First-principles data

With GGA-PBE, we obtain for Nb3S4 in P6_3/m a lattice constant a of 9.638 Å and a lattice constant c of 3.391 Å. In the lab, Nb3S4 (P63/m) shows a = 9.581, c = 3.375 Å (hexagonal). With r²SCAN, we obtain for LaPt5 in P6/mmm a lattice constant a of 5.421 Å and a lattice constant c of 4.407 Å. Experiment gives it a = 5.39, c = 4.38 Å (quoted from Pearson's handbooks). Calculations on BiSbSTe2 in Cm with PBE+D3(BJ) yield a lattice constant a of 7.264 Å, a lattice constant b of 4.195 Å, a lattice constant c of 9.976 Å, a density of 6.959 g/cm³, a mean distance to the nearest neighbour of 2.964 Å and a mean distance from S to its 6 nearest neighbours of 2.945 Å. Calculations on CsCl-type MgPd in Pm-3m with r²SCAN yield a lattice constant a of 3.155 Å. In experiments on MgPd (Pm-3m), a = 3.12 Å (diffraction). Calculations on Cs2BaHfS4 in P-3m1 with GGA-PBE yield a lattice constant a of 4.090 Å and a lattice constant c of 17.18 Å. Calculations on Cd2P3Cl in C2/c with GGA-PBE yield a lattice constant a of 8.104 Å, a lattice constant b of 9.141 Å, a lattice constant c of 7.657 Å, a density of 4.206 g/cm³, a mean distance to the nearest neighbour of 2.412 Å and a β of the conventional cell of 100.5 °. In the lab, Cd2P3Cl (C2/c) shows a = 7.969, b = 8.984, c = 7.554 Å (on the paper's own axes). Calculations on S substituting for I in SbSeI in Pnma (1 in 8) with PBE+D3(BJ) yield a lattice constant a of 8.626 Å, a lattice constant b of 4.064 Å, a lattice constant c of 10.37 Å, a mean distance from the doped site to its 2 nearest neighbours of 2.572 Å and a change in volume per atom of -1.349 %. With GGA-PBEsol, we obtain for CSi3 in P-4m2 a lattice constant a of 3.410 Å and a lattice constant c of 5.011 Å. Calculations on LaGaO3 in Imma with GGA-PBEsol yield a lattice constant a of 5.466 Å, a lattice constant b of 7.734 Å and a lattice constant c of 5.531 Å. Calculations on InGaPAs in R3m with DFT-LDA yield a lattice constant a of 4.035 Å, a lattice constant c of 19.96 Å, a density of 5.140 g/cm³, a mean distance to the nearest neighbour of 2.448 Å and a shortest distance between two atoms of 2.420 Å. Calculations on NiTeSe in P3m1 with GGA-PBEsol yield a lattice constant a of 3.696 Å, a lattice constant c of 4.905 Å, a density of 7.593 g/cm³, a mean distance to the nearest neighbour of 2.457 Å and a shortest distance between two atoms of 2.421 Å. Experiment gives NiTeSe (kitkaite, P-3m1) a density of 7.19 g/cm³ (from lattice constants, X-ray). With GGA-PBE, we obtain for Cu2InAlO4 in R-3m a lattice constant a of 3.105 Å and a lattice constant c of 34.94 Å. Calculations on a P-on-S substitution (P_{S}) (site 1 of 4) in W3MoS4Se4 in Pm (site fraction 1/8) with r²SCAN+D3(BJ) yield a lattice constant a of 5.622 Å, a lattice constant b of 3.246 Å, a lattice constant c of 12.57 Å, a mean distance from the doped site to its 3 nearest neighbours of 2.404 Å and a change in volume per atom of -0.570 %. Calculations on WMo3S4Te4 in Pm with rev-vdW-DF2 yield a lattice constant a of 5.762 Å, a lattice constant b of 3.345 Å and a lattice constant c of 13.57 Å. With GGA-PBEsol, we obtain for TiAuCu2 in P4/mmm a lattice constant a of 3.151 Å, a lattice constant c of 5.698 Å, a density of 10.91 g/cm³, a mean distance to the nearest neighbour of 2.634 Å and a shortest distance between two atoms of 2.622 Å. With GGA-PBEsol, we obtain for Al substituting for Ga in InCuGa2O4 in P-6m2 (1 in 8) a lattice constant a of 2.972 Å, a lattice constant c of 12.23 Å, a mean distance from the doped site to its 6 nearest neighbours of 1.938 Å and a change in volume per atom of -1.014 %. Calculations on MgScAlO4 in R3m with GGA-PBEsol yield a lattice constant a of 3.242 Å, a lattice constant c of 24.84 Å, a density of 3.532 g/cm³, a mean distance to the nearest neighbour of 1.929 Å and a mean distance from Al to its 5 nearest neighbours of 1.867 Å. Calculations on ordered Sn0.5Si0.5O2 in Pc with DFT-LDA yield a lattice constant a of 5.457 Å, a lattice constant b of 8.016 Å and a lattice constant c of 4.175 Å. With GGA-PBE, we obtain for SrLi4CTe in R3m a lattice constant a of 4.265 Å, a lattice constant c of 24.32 Å, a density of 3.316 g/cm³, a mean distance to the nearest neighbour of 2.450 Å and a shortest distance between two atoms of 2.077 Å. With r²SCAN, we obtain for a Ge-on-Si substitution (Ge_{Si}) in C40 VSi2 in P6_222 (x_Ge = 5.56%) a lattice constant a of 4.546 Å, a lattice constant c of 6.340 Å, a mean distance from the doped site to its 10 nearest neighbours of 2.592 Å and a change in volume per atom of 0.824 %. With GGA-PBE, we obtain for IrCoGeSi in P21 a lattice constant a of 4.643 Å, a lattice constant b of 4.767 Å, a lattice constant c of 4.793 Å, a density of 11.02 g/cm³, a mean distance to the nearest neighbour of 2.355 Å and a β of the conventional cell of 91.25 °. Calculations on a Zr-on-Ta substitution (Zr_{Ta}) (6-fold site) in Ti3Ta3Al2C4 in P-3m1 (site fraction 1/12) with GGA-PBEsol yield a lattice constant a of 3.087 Å, a lattice constant c of 18.64 Å, a mean distance from the doped site to its 6 nearest neighbours of 2.269 Å and a change in volume per atom of 0.713 %. Calculations on a Si-on-In substitution (Si_{In}) (site 4 of 8) in In8Te3Se3S2 in P3m1 (x_Si = 4.17%) with PBE+D3(BJ) yield a lattice constant a of 4.094 Å, a lattice constant c of 33.40 Å, a mean distance from the doped site to its 4 nearest neighbours of 2.421 Å and a change in volume per atom of -0.577 %. With rev-vdW-DF2, we obtain for TiMo3S8 in P-6m2 a lattice constant a of 3.201 Å and a lattice constant c of 24.42 Å. Calculations on B substituting for C (site 1 of 2) in Si3CGe2 in Cm (1 in 6) with GGA-PBEsol yield a lattice constant a of 12.22 Å, a lattice constant b of 3.582 Å, a lattice constant c of 10.39 Å, a mean distance from the doped site to its 4 nearest neighbours of 2.067 Å and a change in volume per atom of 0.670 %. Calculations on Hg substituting for In in In2S3 in R-3c (1 in 12) with GGA-PBEsol yield a lattice constant a of 6.568 Å, a lattice constant c of 17.64 Å, a mean distance from the doped site to its 6 nearest neighbours of 2.684 Å and a change in volume per atom of 0.303 %. Calculations on 2H-PbI2 ((0001) biaxial strain, ε_∥ = -0.75%) with PBE+D3(BJ) yield a lattice constant a of 4.524 Å and a lattice constant c of 7.027 Å. Experiment gives unstrained PbI2 (CdI2 type, P-3m1) a = 4.555, c = 6.977 Å (298 K). Calculations on an O-on-N substitution (O_{N}) (next to 3 Nb and 3 Zr) in HfZr2NbN4 in P-6m2 (site fraction 1/16) with GGA-PBEsol yield a lattice constant a of 3.089 Å, a lattice constant c of 10.96 Å, a mean distance from the doped site to its 6 nearest neighbours of 2.288 Å and a change in volume per atom of 0.162 %. Calculations on NiCuAl in P3m1 with r²SCAN yield a lattice constant a of 2.649 Å and a lattice constant c of 5.979 Å. Calculations on RuNiAl2 in P4/mmm with GGA-PBE yield a lattice constant a of 3.003 Å and a lattice constant c of 5.721 Å. With GGA-PBE, we obtain for Ta2NbC2 in R-3m a lattice constant a of 3.154 Å and a lattice constant c of 22.46 Å. Calculations on MoGeSi in P2_1/m with GGA-PBE yield a lattice constant a of 6.239 Å, a lattice constant b of 3.410 Å, a lattice constant c of 8.545 Å, a density of 7.186 g/cm³, a mean distance to the nearest neighbour of 2.552 Å and a β of the conventional cell of 90.20 °.